Computed values

RPBE predicts that Sn2C3Si3 in P3m1 has a cell volume per atom of 16 Å³/atom.
PET-OMAD-S (machine-learned potential) gives TaNi in No. 129 (at 7.5 GPa) a cell volume per atom of 14 Å³/atom.
rev-vdW-DF2 gives ReMoSe4 in No. 187 a ρ of 8.158 g/cm3, an average distance from each atom to its closest neighbor of 2.537 Å, an a of 3.306 Å, a lattice constant c of 12.86 Å and an average of the 6 shortest interatomic distances from the Re site of 2.532 Å.
DFT (PBE) predicts that xifengite (Fe5Si3) (-1% equibiaxial strain in (0001)) has a net magnetization of 0.9 μB per atom. In the lab, unstrained Fe5Si3 (D8_8 (Mn5Si3 type), P63/mcm) shows a saturation moment per atom of 0.606 μB (0 K).
DFT (PBE) gives InGaAl2P4 in No. 111 a wavenumber of the lowest-lying optical phonon at the Brillouin zone centre (negative if imaginary) of 80.47 cm⁻¹ and a mean electronic dielectric constant ε∞ of 9.416.
r2SCAN meta-GGA predicts that PrBi2O4I in No. 123 has a net magnetization of 0.2 μB per atom.
DFT-LDA gives CuInSn in No. 107 a cell volume per atom of 20 Å³/atom.
DFT (PBE) predicts that Sc2Ag5Al in R-3m (on the lattice of La2Ag5Al) has an average distance from each atom to its closest neighbor of 2.935 Å and an average of the 14 shortest interatomic distances from the Sc site of 3.305 Å.
HSE06@PBE predicts that LiBO2 in P21/c (-1.5% uniaxial strain along [001]) has a calculated Eg of 7.6 eV. Experimentally, unstrained LiBO2 (P21/c) has an optical gap of 7.56 eV (vacuum-UV transmission cutoff).
PBE+D3(BJ) predicts that AlB5N3P3 in No. 38 (remark: doubtful) has an electron band mass of 0.20 m₀.
DFT (PBE) gives corundum-type In2O3 in No. 167 (+2.4% equibiaxial strain in (0001)) an electron band mass of 0.12 m₀. Experimentally, unstrained In2O3 (cubic, Ia-3) has an electron mass of 0.3 m_e.
EAM (force field) gives PdPt in P4/mmm (on the lattice of PdNi) a compression modulus of 417 GPa.
AM05 predicts that LiPtF6 in No. 148 (uniaxial strain ∥ [0001]: +1%) has a density of electronic states g(E) within roughly 0.2 eV on either side of the Fermi level of 0.939 states/eV per atom.
DFT (PBEsol) predicts that a freestanding sheet of ordered In0.5Ga0.5Se (strained +2.25% along both in-plane axes) has a calculated Eg of 1.2 eV.
SevenNet-0 (machine-learned potential) predicts that CoAl in No. 194 has a cell volume per atom of 13 Å³/atom.
GFN1-xTB (tight binding) gives ZrTi3O8 in Cm (-3% biaxial strain in the (100) plane, other dimensions held) (remark: doubtful) a direction-averaged hole mass mh (harmonic mean) of 3.575 m₀.